Computed values

crystal  symmetry  system  theory  remark  theoretical energy gap [eV]  experimental value
cubic perovskite lead metastannate  -  at 5 GPa  GW (G0W0 from PBE)  -  3.1  PbSnO3 (Fd-3m) at ambient pressure: band gap 2.8 eV (powder, UV-vis diffuse reflectance)
PdFe2  Fmmm  -  DFT-PBE  -  0.0  -
GeSi2  I-4m2  (001) plane strained biaxially by +1%  DFT-HSE06  -  0.9  -
ScTaO4  P-1  +1.5% uniaxial strain along [100]  HSEsol  -  4.9  -
rock-salt CaS  Fm-3m  -  DFT-HSE06  -  3.6  band gap 4.4 eV (indirect)
Pb3Si3N8  C2  -  AM05  -  0.0  -
V2Se5  P2/m  at 3 GPa  DFT-r2SCAN  -  0.0  -
W3VO8  C2/m  -  WC  -  0.0  -
HfPtSe4  C2/m  (100) plane strained biaxially by -1%  HSEsol  -  0.4  -
Ge5C7  Cm  (010) plane strained biaxially by -0.75%  DFT (LDA)  -  0.0  -
InGaSe2  -  free-standing 2D crystal  HSE06@PBE  -  2.5  -
BaFI  F-43m  at 4 GPa  DFT-PBE  -  5.0  -
BaCdSb2  I4/mmm  -4.5% biaxial strain in (001), no Poisson relaxation  RPBE  -  0.0  -
HfSSe  -  sheet  HSE06@PBE  -  1.7  -
TiAsCl  P3m1  (0001) plane strained biaxially by -0.5%  PBEsol0  -  1.8  -
lead selenide  -  free-standing 2D crystal  DFT (LDA)  -  1.8  -
ScBi2FeO6  R3  -1% biaxial strain in the (0001) plane  DFT-PBEsol  -  0.8  -
Na2PdC2  P-3m1  -  HSE06@PBE  -  1.7  smallest direct gap 2.09 eV (powder, diffuse reflectance)
Sr2HfSnO6  P4/mmm  -  DFT-r2SCAN  -  3.8  -
β-quartz silica  -  at 10 GPa  GW (G0W0 from PBE)  -  8.6  SiO2 (phase not stated) at ambient pressure: band gap 9.0 eV (indirect)
GeBiSbSe4  R3m  -  DFT-HSE06  doubtful: the step to a band edge, which was taken from another method's bands, may not hold here  0.4  -
GaAlO3  R-3  -  HSEsol  -  5.9  GaAlO3 (alloy, R-3c): band gap 6.45 eV (film, XPS energy-loss onset)
lithium gallate  P4/mmm  +1.6% [001] uniaxial strain  HSE06@PBE  -  2.9  unstrained LiGaO2 (Pna21): band gap 5.2 eV
Al6NP3Sb2  P3m1  at 6 GPa  SCAN  -  0.0  -